At the r2SCAN meta-GGA level, tetragonal Pb2InVO6 [P4/mmm, No. 123] shows a formation energy per atom of -1.7 eV/atom.
According to DFT (PBE), Pb4GeSn3 [Cm] (remark: doubtful: it includes the strain energy of another functional's geometry) has a formation energy per atom of 0.2 eV/atom.
According to DFT (PBE), trigonal WMoN2 [P3m1, No. 156] has a formation energy per atom of -0.3 eV/atom.
At the MACE-MPA-0 (machine-learned potential) level, tetragonal SnZnO2 [P4mm, No. 99] (remark: doubtful: it includes the strain energy of another functional's geometry) shows a formation energy per atom of -1.2 eV/atom.
At the r2SCAN+D3(BJ) level, hexagonal NaGaS2 [P-6m2, No. 187] shows a formation energy per atom of -0.3 eV/atom.
At the optB86b-vdW level, orthorhombic W2Co [Fmmm, No. 69] shows a formation energy per atom of 0.1 eV/atom.
At the DFT-LDA level, trigonal Ti3Ta3Al2C4 [P-3m1, No. 164] (remark: doubtful: it includes the strain energy of another functional's geometry) shows a formation energy per atom of -0.8 eV/atom.
At the PET-OMat-S (machine-learned potential) level, tetragonal FeCoB2 [I-4m2, No. 119] shows a formation energy per atom of -0.4 eV/atom.
At the DFT (PBE) level, rhombohedral MnCr2TiO6 [R3, No. 146] (remark: doubtful: it includes the strain energy of another functional's geometry) shows a formation energy per atom of -2.3 eV/atom.
At the PET-OMat-S (machine-learned potential) level, rhombohedral TiTa2Nb2N5 [R-3m, No. 166] shows a formation energy per atom of -1.1 eV/atom.
According to DFT (PBE), monoclinic In2BPSb2 [C2/m, No. 12] has a formation energy per atom of 0.2 eV/atom.
According to DFT (PBE), rhombohedral SrHfNi2Sb2 [R3m, No. 160] has a formation energy per atom of -0.6 eV/atom.
At the r2SCAN meta-GGA level, trigonal GdYO3 [P3m1, No. 156] (remark: doubtful: it includes the strain energy of another functional's geometry) shows a formation energy per atom of -3.8 eV/atom.
At the r2SCAN meta-GGA level, tetragonal La2YAlO6 [P4/mmm, No. 123] shows a formation energy per atom of -3.4 eV/atom.
According to rev-vdW-DF2, trigonal SnGeSSe3 [P3m1, No. 156] (remark: doubtful: it includes the strain energy of another functional's geometry) has a formation energy per atom of -0.3 eV/atom.
At the DFT (PBE) level, orthorhombic TlCuO [Cmme, No. 67] (remark: doubtful) shows a formation energy per atom of -0.4 eV/atom.
At the DFT (PBEsol) level, L12 Cu3Au [Pm-3m, No. 221] shows a formation energy per atom of 0.0 eV/atom. As measured, Cu3Au (Pm-3m) has a formation enthalpy of -29 kJ/mol (320 K).
According to MACE-MPA-0 (machine-learned potential), tetragonal GaSbP2 [P-4m2, No. 115] has a formation energy per atom of 0.0 eV/atom.
According to DFT-LDA, monoclinic ZrMo2IrSi4 [Pm, No. 6] (remark: doubtful: it includes the strain energy of another functional's geometry) has a formation energy per atom of -0.4 eV/atom.
At the TPSS level, InAl3P4 [R3m] (remark: doubtful: it includes the strain energy of another functional's geometry) shows a formation energy per atom of -0.5 eV/atom.
At the r2SCAN meta-GGA level, tetragonal HfZrC2 [P4/mmm, No. 123] shows a formation energy per atom of -1.1 eV/atom.
According to DFT (PBE), ε-tantalum nitride [P-62m, No. 189] has a formation energy per atom of -1.2 eV/atom. When TaN (phase not stated) is measured, the formation enthalpy is -58.2 kcal/mol (298 K).
At the optB88-vdW level, hexagonal TaSnS4 [P-6m2, No. 187] shows a formation energy per atom of -0.7 eV/atom.
According to DFT (PBE), cubic DyNiIn3 [Pm-3m, No. 221] has a formation energy per atom of -0.3 eV/atom.
At the DFT (PBE) level, orthorhombic WTiO4 [Cmmm, No. 65] shows a formation energy per atom of -2.4 eV/atom.
At the DFT-LDA level, Hg3S2Te [I4/mmm] shows a formation energy per atom of -0.1 eV/atom.
At the DFT-LDA level, trigonal MgZnO2 [P3m1, No. 156] shows a formation energy per atom of -2.2 eV/atom.
According to DFT (PBEsol), a sheet of WSeS (remark: doubtful: it includes the strain energy of another functional's geometry) has a formation energy per atom of -0.7 eV/atom.
At the DFT (PBEsol) level, monoclinic Zn4Te2SSe [C2, No. 5] (C2 order) shows a formation energy per atom of -0.5 eV/atom.
According to PET-OMAD-S (machine-learned potential), Cs2PtC2 [P-3m1] has a formation energy per atom of 0.0 eV/atom.
According to DFT (PBEsol), hexagonal Nb4VC2N3 [P-6m2, No. 187] has a formation energy per atom of -0.9 eV/atom.
According to DFT-LDA, Ta3Pb3C4Ge2 [P3m1] (remark: doubtful: it includes the strain energy of another functional's geometry) has a formation energy per atom of 0.7 eV/atom.